ordered In<sub>0.5</sub>Al<sub>0.5</sub>Sb in P-4m2 by PET-MAD-S 1.6 (machine-learned potential) → formation energy from the elements -0.2 eV/atom
AgAlSSe in Cc, -0.75% biaxial strain in the (010) plane by HSE06@PBE → calculated minimum vertical band gap 2.549 eV
Sc<sub>2</sub>AlLaO<sub>6</sub> in R32 by DFT-PBEsol → formation energy from the elements -3.3 eV/atom
Ti<sub>2</sub>ScLuO<sub>7</sub> in C2/c by DFT-PBEsol → atomic volume 14 Å³ per atom
ordered HgSe<sub>0.25</sub>Te<sub>0.75</sub> in P3m1 by HSEsol → calculated E<sub>g</sub> 0.0 eV
ScTlTe<sub>2</sub> in R-3m by PET-OMat-S (machine-learned potential) → Hill shear modulus 21.47 GPa, Young's modulus E in the Hill approximation 52.81 GPa, C<sub>11</sub> 58.32 GPa, C<sub>12</sub> 16.28 GPa, C<sub>13</sub> 21.41 GPa, C<sub>33</sub> 59.00 GPa
IrLaSi<sub>3</sub> in I4mm, -2% biaxial strain in the (001) plane by DFT-PBEsol → lowest zone-centre optic mode frequency (negative when imaginary) 120.0 cm^-1
CsFeS2 in Immm, +3% biaxial strain in the (001) plane by B3LYP → calculated minimum vertical band gap 3.002 eV, largest single-site spin moment (m<sub>max</sub>) 3.497 μB
HgLiC<sub>12</sub> in P6/mmm by DFT-PBE → DOS within ~0.4 eV of E<sub>F</sub> 0.133 states/eV per atom, C<sub>11</sub> 576.1 GPa, C<sub>12</sub> 93.62 GPa, C<sub>13</sub> -0.06 GPa, C<sub>33</sub> 2.02 GPa, C<sub>44</sub> 0.09 GPa
AlRu<sub>3</sub> in Immm by r2SCAN+rVV10 → DOS within ~0.2 eV of E<sub>F</sub> 0.915 states/eV per atom, average v<sub>F</sub> 3.226 10⁵ m/s
Cr3Mn3Zn2C2 in P-4m2 by DFT-PBE → formation energy from the elements 0.0 eV/atom
ordered Sn<sub>0.5</sub>GeSi<sub>1.5</sub>N<sub>4</sub> in Pm, at 5 GPa by DFT (LDA) → conduction-band effective mass 0.42 mₑ
Li<sub>2</sub>AsCl in P-6m2, at 6 GPa by DFT-PBEsol → atomic volume 16 Å³ per atom
NiPdCoFe in P4mm by DFT (r2SCAN) (remark: doubtful) → average v<sub>F</sub> 3.080 10⁵ m/s
wurtzite gallium arsenide by MACE-MPA-0+D3(BJ) (machine-learned potential) → atomic volume 23 Å³ per atom [lab value: GaAs (F-43m): volume 22.59 Å³/atom (diffraction)]
ordered InP<sub>0.8</sub>As<sub>0.2</sub> in Imm2 by PBE0 → calculated minimum vertical band gap 1.518 eV
cesium manganese iodide in P6<sub>3</sub>/mmc, +1% biaxial strain in the (0001) plane by DFT (r2SCAN) → strain along the (0001) plane normal -0.289 %
In<sub>3</sub>Te<sub>4</sub> in Fd-3m by MACE-MPA-0 (machine-learned potential) → lowest zone-centre optic mode frequency (negative when imaginary) 12.12 cm^-1
LiAsSe<sub>2</sub> in C2/m, started as P-1 by DFT-PBEsol → formation energy from the elements -0.5 eV/atom
ordered Ge<sub>0.5</sub>Si<sub>0.5</sub>O<sub>2</sub> in Cmmm by DFT (LDA) → ε<sub>s</sub> 12
ordered Sc<sub>0.75</sub>In<sub>0.25</sub>N in C2/m by SevenNet-l3i5+D3(BJ) (machine-learned potential) → atomic volume 12 Å³ per atom
strontium titanate in P4mm by hybrid DFT (HSE06) → calculated minimum vertical band gap 3.674 eV [lab value: SrTiO3 (perovskite, Pm-3m): smallest direct gap 3.75 eV (ellipsometry)]
monoclinic HfO2 in P21/c, at 7.5 GPa by SevenNet-l3i5 (machine-learned potential) → atomic volume 11 Å³ per atom [lab value: HfO2 (P21/c) at ambient pressure: volume 11.53 Å³/atom (diffraction)]
Fe<sub>4</sub>Rh in R-3m by DFT-PBEsol → volumetric mass density 9.024 g/cm^3, cell parameter a 2.625 Å, ⟨d<sub>NN</sub>⟩ (Fe site, 12-fold coordination) 2.563 Å